According to PBE, γ-TiCu (P4/nmm) (+1% biaxial strain in the (001) plane) has a volume of 14.6 Å³ per atom. In experiments on unstrained TiCu (P4/nmm), the volume is 14.22 Å³/atom (diffraction). According to PET-OMAD-S (machine-learned potential), rocksalt TiB (Fm-3m) has a volume of 11.3 Å³ per atom. Measurements on TiB (Pnma) find a volume of 10.67 Å³/atom (diffraction). According to r2SCAN, TiTa2C3 (P-3m1) has a volume of 10.8 Å³ per atom. According to MS2, AlB2N3 (I-4m2) has a volume of 7.2 Å³ per atom. According to PBE+D3, GaAl2P2As (I-4m2) has a volume of 21.6 Å³ per atom. According to LDA, SiGe (P-6m2) (+1.2% biaxial strain in the (0001) plane) has a volume of 21.0 Å³ per atom. According to PBEsol, D022 TiAl3 has a volume of 15.6 Å³ per atom. At the PBEsol level, NaHF2 (R-3m) shows a volume of 11.9 Å³ per atom. As measured, NaHF2 (R-3m) has a volume of 11.98 Å³/atom (diffraction). At the LAK level, the Nb-Ti-Mo compound NbTiMo2 (Fm-3m) shows a volume of 17.0 Å³ per atom. At the r2SCAN level, Nowotny–Juza LiZnP shows a volume of 15.5 Å³ per atom. In the lab, it shows a volume of 16.08 Å³/atom (diffraction). At the rigid-ion Morse (force field) level, rock-salt SrO (Fm-3m) shows a volume of 17.0 Å³ per atom. In the lab, SrO (Fm-3m) shows a volume of 14.99 Å³/atom (diffraction). At the PET-OMat-S (machine-learned potential) level, HT-LiCoO2 shows a volume of 8.1 Å³ per atom. When it is measured, the volume is 8.06 Å³/atom (diffraction). According to MACE-MPA-0 (machine-learned potential), ordered Hf0.25Zr0.75N (I4/mmm) has a volume of 12.1 Å³ per atom. At the r2SCAN level, the nickel silicide NiSi2 (Fm-3m) (at a pressure of 4 GPa) shows a volume of 12.7 Å³ per atom. When NiSi2 (Fm-3m) at ambient pressure is measured, the volume is 13.17 Å³/atom (diffraction). At the PET-MAD-S 1.6 (machine-learned potential) level, the scandium aluminum arsenide ScAlAs2 (P-4m2) shows a volume of 25.6 Å³ per atom. According to PBE, the titanium aluminum nitride Ti2AlN (P6_3/mmc) (at a pressure of 15 GPa) has a volume of 12.2 Å³ per atom. At the PBEsol level, the La-Mg compound LaMg3 (Fm-3m) shows a volume of 25.6 Å³ per atom. Experiment gives LaMg3 (Fm-3m) a volume of 26.16 Å³/atom (diffraction). At the PBEsol level, antifluorite Na2Se shows a volume of 26.0 Å³ per atom. Measurements on it find a volume of 26.31 Å³/atom (diffraction). According to PBEsol, alpha-Mg3Sb2 has a volume of 25.8 Å³ per atom. Measurements on Mg3Sb2 (P-3m1) find a volume of 26.18 Å³/atom (diffraction). At the r2SCAN level, wurtzite AlAs (P6_3mc) shows a volume of 22.9 Å³ per atom. Measurements on AlAs (F-43m) find a volume of 22.67 Å³/atom (diffraction). According to PBEsol, Al2AsP (P-4m2) has a volume of 21.7 Å³ per atom. At the PET-MAD-S 1.6 (machine-learned potential) level, the calcium magnesium arsenide CaMg2As2 (P-3m1) shows a volume of 23.3 Å³ per atom. In the lab, it shows a volume of 23.26 Å³/atom (diffraction). At the PET-OMAD-S+D3(BJ) (machine-learned potential) level, zincblende ZnTe shows a volume of 27.0 Å³ per atom. Experiment gives it a volume of 28.22 Å³/atom (diffraction). According to MACE-MPA-0 (machine-learned potential), the Hf-Ni compound Hf2Ni (I4/mcm) has a volume of 18.0 Å³ per atom. When it is measured, the volume is 17.95 Å³/atom (diffraction).